PBEsol run on Au3Cd2 [C2/m], (001) surface, 9.5 Å film finished: vacuum work function = 4.51 eV
PBEsol run on B2 rhodium aluminide, (110) surface plane, 8.5 Å thick film finished: vacuum work function = 4.91 eV
r²SCAN run on monoclinic PtCu6 [C2/m], (100) surface plane, 4.3 Å thick film finished: vacuum work function = 4.69 eV
LDA run on orthorhombic CoCuSi2 [Pmn2_1], (010) surface plane, 10.4 Å thick film finished: vacuum work function = 4.94 eV
PBE run on orthorhombic WMo2 [Fmmm], (001) surface plane, 20.2 Å thick film finished: vacuum work function = 4.50 eV
r²SCAN run on orthorhombic CoNi2Si6 [Immm], (001) surface plane, 11.4 Å thick film finished: vacuum work function = 4.92 eV
optB88-vdW run on orthorhombic CoPd [Pmmm], (110) surface plane, 8.5 Å thick film finished: vacuum work function = 5.10 eV
LDA run on Li2AgPb, film with its surfaces parallel to the (110) planes, thickness ≈ 9 Å, Mg substituted for the outermost Pb finished: vacuum work function = 3.80 eV
PBE+D3(BJ) run on trigonal VSeTe [P-3m1], atomically thin sheet, N = 3 layers (remark: doubtful) finished: vacuum work function = 5.32 eV
WC run on NbP [I41md], (110) surface, 8.2 Å film finished: vacuum work function = 3.99 eV
r²SCAN run on Rb2SbCl6 [Fm-3m], (111) surface, 5.8 Å film finished: vacuum work function = 5.27 eV
PBEsol run on Mg2ZnO3 [P-3m1], (10-10) surface, 7.7 Å film finished: vacuum work function = 4.06 eV
PBEsol run on trigonal NbVN2 [P3m1], (11-20) surface plane, 4.6 Å thick film finished: vacuum work function = 3.66 eV
PBE run on hexagonal PdNiSi [P-62m], (10-10) surface plane, 21.2 Å thick film finished: vacuum work function = 4.71 eV
PBE run on hexagonal close-packed zinc metal, (0001) surface plane, 20.9 Å thick film finished: vacuum work function = 4.15 eV [measured: work function 4.4 eV (single crystal, (0001) face, photoemission)]
PBEsol run on ScSb (scandium monoantimonide), film with its surfaces parallel to the (001) planes, around 12 Å in thickness finished: vacuum work function = 4.39 eV
WC run on Ag (metallic silver), film with its surfaces parallel to the (111) planes, thickness ≈ 9 Å, Pd substituted for the outermost Ag finished: vacuum work function = 5.26 eV
PBE run on ZrSnO4 [I41/amd], (001) surface, 6.9 Å film finished: vacuum work function = 6.68 eV
PBE run on trigonal dititanium carbide [R-3m], (11-20) surface plane, 4.6 Å thick film finished: vacuum work function = 3.24 eV
PBEsol run on β-manganese(IV) oxide, (001) surface plane, 5.7 Å thick film (remark: not the ground state) finished: vacuum work function = 5.62 eV [measured: MnO2 (β, P42/mnm): work function 5.38 eV (pyrolytic, high vacuum after heat treatment)]
PW91 run on Sb2Te3 (diantimony tritelluride), neutral antimony-on-tellurium antisite defect (3-fold site) in a sheet, 45-atom simulation cell, biaxially strained in-plane by -2% finished: vacuum work function = 4.87 eV
RPBE run on HfSi (hafnium monosilicide), film with its surfaces parallel to the (10-10) planes, around 13 Å in thickness finished: vacuum work function = 4.38 eV
LDA run on CoCuAl2 [P4/mmm], (110) surface, 8.2 Å film (remark: doubtful) finished: vacuum work function = 4.76 eV
PW91 run on tetragonal TaVC2 [P4/mmm], (110) surface plane, 8.6 Å thick film finished: vacuum work function = 3.84 eV